Q: What does vdW-DF3-opt1 give for Sc3Pd2Mg (space group P4/mmm)?
A: The mean atomic volume is 19.0 Å³/atom.

Q: What does DFT-PBEsol give for Bi2O2Se (space group I4/mmm)?
A: The mean atomic volume is 18.2 Å³/atom.
Measurements on Bi2O2Se (I4/mmm) find a volume of 18.49 Å³/atom (diffraction).

Task: estimate the PET-OMat-S (machine-learned potential) result for BaLa2InN (space group P4/mmm).
Answer: mean atomic volume 29.7 Å³/atom

Task: estimate the HSE06+D3(BJ) result for BiSbTe3 (space group P2/m).
Answer: mean atomic volume 31.3 Å³/atom